First-principles data

Crystal & Space group & Case & Functional & Result & experiment \\
\hline
PdNi$_{3}$Ge$_{4}$ & Pm & - & DFT (LDA) & DOS(E$_{F}$) 0.276 states/eV per atom & - \\
CrO (chromium monoxide) & P4$_{2}$/mmc & biaxially strained by +1.6% in the (001) plane & SCAN & electron effective mass 0.90 m₀ & - \\
hexagonal WSi2 & P6222 & -4.5% biaxial strain in the (0001) plane & DFT-HSE06 & calculated bandgap energy 0.89 eV & WSi2 (hexagonal, P6222): band gap = 0.4 eV (film, from temperature dependence of resistivity, resistivity versus temperature) \\
zinc-blende Si$_{0.5}$Ge$_{0.5}$ & F$\bar{4}$3m & biaxially strained by +0.8% in the (110) plane & WC & volume 21.7 A^3/atom & - \\
hcp Ag & P63/mmc & started as hcp & SCAN & calculated bandgap energy 0.00 eV & Ag (Fm-3m): band gap = 0 eV (a metal, no gap) \\
Ta$_{2}$NbCo$_{9}$ & P4/mmm & +1.5% axial strain in the [110] direction & SevenNet-0 (machine-learned potential) & strain energy 1.450 meV/atom; σ (uniaxial, tension positive) 2.494 GPa & - \\
ZrOS (zirconium oxysulfide) & F$\bar{4}$3m & - & SCAN & volume 15.8 A^3/atom & ZrOS (P213): volume = 15.40 Å³/atom (diffraction) \\
chalcopyrite-type NaPN$_{2}$ & - & biaxially strained by -0.8% in the (001) plane & PET-OMAD-S (machine-learned potential) & volume 10.8 A^3/atom & unstrained NaPN2 (I-42d): volume = 10.78 Å³/atom (diffraction) \\
In$_{2}$GeSnO$_{7}$ & Cm & - & MACE-MPA-0 (machine-learned potential) & bulk elastic modulus 98 GPa & - \\
Ga2AlNSb2 & I-4m2 & -2% biaxial strain in the (110) plane & DFT-PBE & mean density of states in a window of roughly ±0.2 eV centred on E$_{F}$ 0.302 states/eV per atom; strain energy 4.453 meV/atom; mean in-plane stress σ$_{∥}$ (positive = tensile) -1.615 GPa & - \\
SnHfSi$_{2}$Se$_{8}$ & Pmmm & - & DFT-PBE & E$_{f}$ -0.32 eV atom⁻¹ & - \\
YBi$_{2}$ & Cmce & shear strain of +1.8% between the [001] and [100] directions & PET-MAD-S 1.6 (machine-learned potential) & strain energy 0.504 meV/atom; τ 0.294 GPa & - \\